Simulation summary

compound  space group  case  theory  remark  result  experimental value
cubic Sr2NiPdH6  #225  -  DFT (r2SCAN)  -  E_form -0.53 eV atom⁻¹  -
trigonal CaMg5Bi4  #164  temperature: 300  hybrid DFT (HSE06)  -  c-axis lattice thermal conductivity at room temperature from the Boltzmann transport equation with HSE06 1.27 W/(m K)  -
monoclinic SOF2  #4  (010) slab  r2SCAN+rVV10  may be polar  γ_surf 0.33 J/m2  -
orthorhombic LiCrO2  #62  -  DFT (r2SCAN)  -  V/N 8.4 Å3/atom  LiCrO2 (R-3m): volume 8.76 Å³/atom (diffraction)
rhombohedral BeZrO3  #167  -  hybrid DFT (HSE06)  -  net spin moment 0.00 Bohr magnetons per atom  -
Hg2TeI2  P213  -  hybrid DFT (HSE06)  -  theoretical minimum direct band gap 2.46 eV  -
monoclinic Li2ScZrSb8O15N  #5  -  Meep, on r2SCAN+rVV10 with the gap of HSE06  -  193 nm extinction ratio as a wire-grid polarizer 43.0 dB  -
hexagonal YScTi  #194  start: r²SCAN  G₀W₀@r2SCAN  -  τe at 2 eV (G₀W₀) 3.3 fs; inelastic mean free path (IMFP) of 2 eV electrons from G₀W₀ 0.4 nm; G0W0 hole lifetime at 2 eV 1.5 fs; G0W0 hole inelastic mean free path at 2 eV 0.4 nm; inelastic mean free path (IMFP) of 5 eV electrons from G₀W₀ 0.2 nm  -